compound & space group & method & remark & mean atomic volume [Å3/atom] & experiment \\
\hline
Pb2ClF5 & I4mm & r²SCAN & - & 24.5 & - \\
La3Te2S & P-3m1 & r²SCAN & - & 31.2 & - \\
Zr4PtGa & I422 & PET-OMat-S (machine-learned potential) & - & 20.5 & - \\
TaSiC2 & Cm & GGA-PBEsol & - & 11.6 & - \\
Rh5Nb & Cmmm & GGA-PBEsol & - & 14.0 & - \\
W2NbSe6 & Cm & r2SCAN+D3(BJ) & - & 20.9 & - \\
MoPt2 & C2/m & r²SCAN & - & 15.2 & MoPt2 (Immm): volume 14.77 Å³/atom (diffraction) \\
Cr2V3 & I4/mmm & SevenNet-0 (machine-learned potential) & - & 12.5 & - \\
Pd6Rh2Mn & C2/m & GGA-PBEsol & not the ground state & 14.1 & - \\
ordered CdSe0.5Te0.5 & P4/nmm & PET-MAD-S 1.6 (machine-learned potential) & - & 25.8 & - \\
CrGe2 & Pnma & PET-OMat-S (machine-learned potential) & - & 14.5 & - \\
CaBaLi2P2 & P-3m1 & PET-MAD-S 1.6+D3(BJ) (machine-learned potential) & - & 21.5 & - \\
PdSc3O & Cmcm & GGA-PBEsol & - & 16.1 & - \\
Hg2BeS3 & Cmc21 & GGA-PBEsol & - & 20.8 & - \\
AgSbS2 & Pnma & GGA-PBEsol & - & 22.7 & AgSbS2 (C2/c): volume 23.17 Å³/atom (diffraction) \\
Zn5S2Te3 & I-4m2 & Stillinger-Weber (force field) & - & 24.9 & - \\
CdZn3Pt2Pd6 & I4mm & HSEsol & - & 14.4 & - \\
NiCo & P-6m2 & EAM (force field) & - & 11.0 & - \\
MgZn2Se2Te & Imm2 & PET-OMat-S (machine-learned potential) & - & 26.8 & - \\
RbBrF6 & R-3m & SevenNet-l3i5 (machine-learned potential) & - & 16.8 & - \\
RuMn4Ti5 & P4/mmm & GGA-PBEsol & - & 13.1 & - \\
Ni4Co2Fe3Mn & Pmm2 & GGA-PBEsol & doubtful & 10.6 & - \\
ZnSn2PbSe4 & P1 & PET-OMat-S (machine-learned potential) & - & 29.4 & - \\
AuMn2Zr3 & P4/mmm & GGA-PBEsol & - & 16.8 & - \\
HgBa2AsSb & P21/m & HSE & - & 37.2 & - \\
SnMgO2 & Ama2 & r2SCAN+rVV10 & - & 16.7 & - \\
Cu2Sr2OSeF2 & P4mm & r²SCAN & - & 16.0 & - \\
ErNaCl4 & P2/c & MACE-MPA-0 (machine-learned potential) & - & 28.4 & - \\
VMnFeCo & F-43m & r²SCAN & doubtful & 12.3 & - \\
TiSnTe4 & Cmc21 & r2SCAN+rVV10 & - & 30.4 & - \\
Ca6S2OCl6 & P-31m & rVV10 & - & 24.2 & - \\
BiPu2Sb & P4/mmm & BEEF-vdW & - & 33.1 & - \\